DFT results

At the PET-OMAD-S (machine-learned potential) level, orthorhombic TiIrSi in Pnma (uniaxial strain ε = +1% along [001]) shows an average volume per atom of 14 Å³/atom.
According to OFR2, tetragonal Lu$_3$Ru$_2$Pt in P4/mmm has a mean density of states in a window of roughly ±0.2 eV centred on E$_F$ of 0.443 states/eV per atom.
At the PBEsol level, orthorhombic Na$_2$InGaSe$_4$ in Amm2 (remark: doubtful) shows a relative permittivity ε$_r$ (electronic contribution, averaged over directions) of 5.676 and an orientationally averaged refractive index in the long-wavelength limit of 2.382.
In the lab, unstrained Ca2In (Pnma) shows a volume of 32.53 Å³/atom (diffraction). According to r2SCAN, orthorhombic Ca$_2$In in Pnma (+2% (001) biaxial strain) has an average volume per atom of 33 Å³/atom.
According to SOGGA, hexagonal Y$_3$FeAl$_5$ in P-62m (remark: not the ground state) has a magnetic moment per atom of 0.2 Bohr magnetons per atom.
According to r2SCAN, rhombohedral LuNi$_4$Ga$_2$Al in R-3m (+0.5% (10-10) biaxial strain) has an ε$_{zz}$ (z normal to the (10-10) plane) of -0.436 %.
At the r2SCAN level, orthorhombic Ag$_2$HgGeS$_2$Te$_2$ in Ama2 shows a theoretical E$_g$ of 0.0 eV.
At the r2SCAN level, rhombohedral Nb$_3$Sb$_2$ in R-3m (at a pressure of 1 GPa) shows an a-axis length of 5.837 Å, a unit-cell parameter c of 21.60 Å, a mass density of 8.166 g/cc, a mean nearest-neighbour distance of 2.869 Å, a shortest center-to-vertex distance in the Sb coordination polyhedron of 2.871 Å and a maximum distance from Sb to its first-shell neighbors of 2.999 Å.
At the MACE-MPA-0 (machine-learned potential) level, Hf2Zr2TiSe10 in R3m shows an elastic stiffness constant C$_{44}$ of 21.52 GPa, a Voigt-Reuss-Hill Poisson ratio ν$_{VRH}$ of 0.290, a polycrystalline longitudinal elastic wave velocity v$_l$ of 4.466 km s⁻¹, a S-wave velocity of the polycrystalline material of 2.427 km s⁻¹ and a Debye temperature from elastic constants of 289.3 K.
According to r2SCAN, tetragonal Co$_4$ZnAl$_3$ in P4/mmm has a mass density of 7.033 g/cc, a mean nearest-neighbour distance of 2.431 Å, an a-axis length of 2.824 Å, a unit-cell parameter c of 11.31 Å and an average distance from the Al site to its 8 nearest neighbors of 2.440 Å.
At the r2SCAN level, monoclinic Au$_2$CuSn$_4$ in C2/m (+3% (010) biaxial strain) (remark: doubtful) shows a shortest center-to-vertex distance in the Cu coordination polyhedron of 2.717 Å.
According to MACE-MPA-0 (machine-learned potential), tetragonal FeCo$_5$Cd$_2$ in I4/mmm has a modulus of rigidity (Hill average) of 58.83 GPa, a Young's modulus E in the Hill approximation of 155.9 GPa, an elastic stiffness constant C$_{11}$ of 250.0 GPa, an elastic stiffness constant C$_{12}$ of 74.00 GPa, an elastic stiffness constant C$_{13}$ of 133.0 GPa and an elastic stiffness constant C$_{33}$ of 162.5 GPa.